When B2 RuAl in Pm-3m is calculated with PBEsol (remark: without LO-TO splitting), the maximum zone-center phonon frequency (no LO-TO splitting) is 322 cm⁻¹.
We ran SevenNet-0 (machine-learned potential) on NiAs-type TiS (remark: without LO-TO splitting) and found that its maximum zone-center phonon frequency (no LO-TO splitting) is 391 cm⁻¹.
We ran LDA on GaN in Fmm2 (remark: without LO-TO splitting) and found that its maximum zone-center phonon frequency (no LO-TO splitting) is 746 cm⁻¹. In the lab, GaN (F-43m) shows a highest zone-centre phonon of 552 cm⁻¹.
We ran PET-OMat-S (machine-learned potential) on WMoO5 in Amm2 (remark: without LO-TO splitting) and found that its maximum zone-center phonon frequency (no LO-TO splitting) is 828 cm⁻¹.
When rutile TiO2 in P42/mnm is calculated with PBEsol (remark: without LO-TO splitting), the maximum zone-center phonon frequency (no LO-TO splitting) is 794 cm⁻¹. In experiments on it, the highest zone-centre phonon is 826 cm⁻¹ (rutile, B2g, highest Raman-active mode).
We ran LDA on L10 NiCu in P4/mmm (+1.5% biaxial strain in the (100) plane) (remark: without LO-TO splitting) and found that its maximum zone-center phonon frequency (no LO-TO splitting) is 285 cm⁻¹.
We ran PBE on BaNaAgSnSe4 in C2 (remark: without LO-TO splitting) and found that its maximum zone-center phonon frequency (no LO-TO splitting) is 221 cm⁻¹.
When HfO2 in P-3m1 is calculated with PBE+D3(BJ) (remark: without LO-TO splitting), the maximum zone-center phonon frequency (no LO-TO splitting) is 556 cm⁻¹. Experimentally, HfO2 (P21/c) has a highest zone-centre phonon of 773 cm⁻¹ (Raman scattering).
We ran MACE-MPA-0 (machine-learned potential) on In2Al4PAs5 in Cm (remark: without LO-TO splitting) and found that its maximum zone-center phonon frequency (no LO-TO splitting) is 398 cm⁻¹.
We ran Stillinger-Weber (force field) on HgZnS2 in P6_3mc (remark: without LO-TO splitting) and found that its maximum zone-center phonon frequency (no LO-TO splitting) is 449 cm⁻¹.
When Li2CO3 in C2/c is calculated with PBE (remark: without LO-TO splitting), the maximum zone-center phonon frequency (no LO-TO splitting) is 1451 cm⁻¹. Experimentally, it has a highest zone-centre phonon of 1468 cm⁻¹ (powder, ATR infrared spectroscopy).
When GeSi3 in R3m (at 1 GPa) is calculated with Tersoff (force field) (remark: without LO-TO splitting), the maximum zone-center phonon frequency (no LO-TO splitting) is 525 cm⁻¹. Experimentally, Si0.75Ge0.25 (diamond-type random alloy, Fd-3m) has a highest zone-centre phonon of 502 cm⁻¹ (film, 300 K, Raman scattering).
When TiSi in Cmmm is calculated with LDA (remark: without LO-TO splitting), the maximum zone-center phonon frequency (no LO-TO splitting) is 370 cm⁻¹.
We ran PBEsol on 4H-SiC (-0.5% biaxial strain in the (10-10) plane) (remark: without LO-TO splitting) and found that its maximum zone-center phonon frequency (no LO-TO splitting) is 916 cm⁻¹. Experimentally, unstrained SiC (3-layer polytype, F-43m) has a highest zone-centre phonon of 795 cm⁻¹ (Raman).
When Y2ScAlN4 in P2/m is calculated with PBEsol (remark: without LO-TO splitting), the maximum zone-center phonon frequency (no LO-TO splitting) is 638 cm⁻¹.
When TiYAl2O6 in I-42m is calculated with SevenNet-l3i5 (machine-learned potential) (remark: without LO-TO splitting), the maximum zone-center phonon frequency (no LO-TO splitting) is 787 cm⁻¹.
We ran PBE on LaAlSi in I4_1md (+1% biaxial strain in the (001) plane) (remark: without LO-TO splitting) and found that its maximum zone-center phonon frequency (no LO-TO splitting) is 416 cm⁻¹. In experiments on unstrained LaAlSi (body-centered tetragonal, LaPtGe-type, I41md), the highest zone-centre phonon is 422 cm⁻¹ (single crystal, 300 K, polarized Raman spectroscopy).
We ran PBE on TiSiC2 in P3m1 (remark: without LO-TO splitting) and found that its maximum zone-center phonon frequency (no LO-TO splitting) is 715 cm⁻¹.
When Mg3PAs in Cmme is calculated with MACE-MPA-0 (machine-learned potential) (remark: without LO-TO splitting), the maximum zone-center phonon frequency (no LO-TO splitting) is 326 cm⁻¹.
When L21 FeCo2In (at 3 GPa) is calculated with PET-OMat-S (machine-learned potential) (remark: without LO-TO splitting), the maximum zone-center phonon frequency (no LO-TO splitting) is 240 cm⁻¹.
We ran r2SCAN on Mg2CdZn3O6 in Cm (remark: without LO-TO splitting) and found that its maximum zone-center phonon frequency (no LO-TO splitting) is 594 cm⁻¹.
We ran rev-vdW-DF2 on 1T-HfSe2 (remark: without LO-TO splitting) and found that its maximum zone-center phonon frequency (no LO-TO splitting) is 215 cm⁻¹.
When Li9P2N in R-3m (+3% biaxial strain in the (10-10) plane, other dimensions held) is calculated with PBEsol (remark: without LO-TO splitting), the maximum zone-center phonon frequency (no LO-TO splitting) is 617 cm⁻¹.
When Zr4Se3S in Pm-3m is calculated with PBE (remark: without LO-TO splitting), the maximum zone-center phonon frequency (no LO-TO splitting) is 224 cm⁻¹.